Calculated properties

Within vdW-DF3-opt1, Sr2HfO4 [Pbam, orthorhombic] (+3% biaxial strain parallel to (001), zero out-of-plane strain) is found to have a calculated direct gap E_g,dir of 3.386 eV. Within revM06, ordered Sn0.25Si0.125Ge0.625 [Cm, monoclinic] (+3% biaxial strain parallel to (001), zero out-of-plane strain) is found to have a calculated band gap of 1.04 eV. Zr4TiAg [P4/mmm, tetragonal] was studied in r²SCAN+SOC, where its calculated band gap equals 0.00 eV. PdTl2Br6 [Fm-3m, cubic] was studied in r²SCAN+SOC, where its average electron effective mass equals 0.40 m0. MgScInAl [Pmmm, orthorhombic] was studied in PET-OMat-S (machine-learned potential), where its bulk modulus B equals 64 GPa. SrRh3Ga2 [P6/mmm, hexagonal] was studied in GGA-PBEsol, where its volume equals 17.3 A^3/atom. ilmenite-type magnesium metagermanate ((10-10) biaxial strain, ε = -1.5%) was studied in r2SCAN meta-GGA (remark: without LO-TO splitting), where its top zone-centre optical mode equals 737 1/cm. As measured, unstrained MgGeO3 (R-3) has a highest zone-centre phonon of 722 cm⁻¹ (powder, Raman and infrared spectroscopy). hexagonal molybdenum ditelluride (-1% uniaxial strain parallel to [1-100]) was studied in rVV10 (remark: without LO-TO splitting), where its top zone-centre optical mode equals 274 1/cm. Experiment gives unstrained MoTe2 (P63/mmc) a highest zone-centre phonon of 290 cm⁻¹ (micro-Raman). K2Au2SeS [Pmc21, orthorhombic] was studied in r2SCAN meta-GGA, where its m_h* (harmonic average over directions) equals 1.984 m0, its highest zone-center phonon frequency of the computed cell equals 327.4 1/cm and its ΔH_mix relative to KAuS (Pnma) and KAuSe (Pnma) equals 2.059 meV per atom. Within vdW-DF-cx, CaRuO4 [I41/a, tetragonal] ((001) biaxial strain, ε = -1%) is found to have a highest spin magnetic moment among all atomic sites of 0.932 μB. HfRh2Fe [P4/mmm, tetragonal] was studied in SCAN (remark: not the ground state), where its density of electronic states g(E) within roughly 0.2 eV on either side of the Fermi level equals 0.617 states/eV per atom, its average Fermi velocity equals 3.625 10⁵ m/s, its spin polarization around the Fermi energy equals -81.55 % and its highest spin magnetic moment among all atomic sites equals 3.294 μB. zirconium monotelluride [P4/nmm, tetragonal] ((001) biaxial strain, ε = +2.4%) was studied in rVV10 (remark: doubtful), where its softest optical mode frequency at q = 0 (negative if unstable) equals 47.61 1/cm.